{"formula": "Cd2ReC2", "sg": "Imm2", "xc": "DFT (PBEsol)", "theoretical density [g/cc]": 7.918, "average nearest-neighbor distance [Å]": 2.136, "unit-cell edge length a [Å]": 2.911, "lattice constant b [Å]": 8.533, "unit-cell parameter c [Å]": 7.345, "mean distance between the rhenium site and the 4 closest atoms [Å]": 2.035}
{"formula": "AlGa₅P₆", "sg": "P3m1, trigonal", "case": "uniaxially strained by +1% along [1-100], zero transverse strain", "xc": "GFN1-xTB (tight binding)", "strain energy [meV atom⁻¹]": 0.853, "uniaxial stress (tension positive) [GPa]": 1.214}
{"formula": "ordered Na₀.₅Li₀.₅S", "sg": "P-3m1, trigonal", "xc": "PBEsol+D3(BJ)", "hole eff. mass (directional harmonic avg.) [mₑ]": 1.340, "energy relative to the ordered P63/mmc structure [meV atom⁻¹]": 26.77}
{"formula": "La3Si2N3O4", "sg": "I-4m2", "xc": "DFT (PBEsol)", "formation energy from the elements [eV atom⁻¹]": -2.3}
{"formula": "γ-nickel orthosilicate", "case": "ferromagnetic", "xc": "DFT (PBEsol)", "average volume per atom [Å³/atom]": 9, "experimental value": "Ni2SiO4 (Fd-3m): volume = 9.30 Å³/atom (293 K, diffraction)"}
{"formula": "LiCo6P4", "sg": "P-6m2", "case": "+4.5% biaxial strain in the (10-10) plane, other dimensions held", "xc": "DFT (PBE)", "average nearest-neighbor distance [Å]": 2.303, "shortest bond length from P to its first coordination sphere [Å]": 2.205, "maximum distance from P to its first-shell neighbors [Å]": 2.404}
{"formula": "O₆RuSr₂Zr", "sg": "P4/mbm, tetragonal", "case": "ε_[110] = +2%, uniaxial", "xc": "DFT (PBE)", "density of states within about 0.4 eV of the Fermi energy [states/eV per atom]": 0.375}
{"formula": "ReSSnTe₃", "sg": "P3m1, trigonal", "xc": "DFT-LDA", "density of states within about 0.2 eV of the Fermi energy [states/eV per atom]": 0.616}
{"formula": "H₂O₆TeZr", "sg": "R-3, rhombohedral", "xc": "HSE06@PBE", "calculated lowest direct band-gap energy E_dir [eV]": 5.046}
{"formula": "alpha-silicon nitride", "case": "(0001) in-plane biaxial strain of -2%", "xc": "DFT (PBEsol)", "hole eff. mass (directional harmonic avg.) [mₑ]": 1.520, "avg. in-plane stress (+ = tension) [GPa]": -9.585}
{"formula": "LiOSTl", "sg": "P4/nmm, tetragonal", "case": "cell parameters taken from LaLiOS", "xc": "HSE06 hybrid DFT", "calculated E_g [eV]": 0.0}
{"formula": "WMoTe4", "sg": "P-6m2", "xc": "SCAN", "hole eff. mass (directional harmonic avg.) [mₑ]": 0.521}
{"formula": "PdNi3GeSi3", "sg": "Pm", "xc": "r2SCAN+rVV10", "remark": "doubtful: it includes the strain energy of another functional's geometry", "formation energy from the elements [eV atom⁻¹]": -0.4}
{"formula": "nickel oxide", "sg": "R-3m, rhombohedral", "case": "ε_[0001] = +2.4%, uniaxial", "xc": "revPBE", "magnetic moment per atom [μ_B/atom]": 0.0}
{"formula": "CrFeCl3Br3", "sg": "R3", "xc": "r2SCAN+rVV10", "magnetic moment per atom [μ_B/atom]": 0.3}
{"formula": "O₆SnSr₂Ti", "sg": "P4/mmm, tetragonal", "xc": "LAK", "remark": "doubtful: it includes the strain energy of another functional's geometry", "formation energy from the elements [eV atom⁻¹]": -3.0}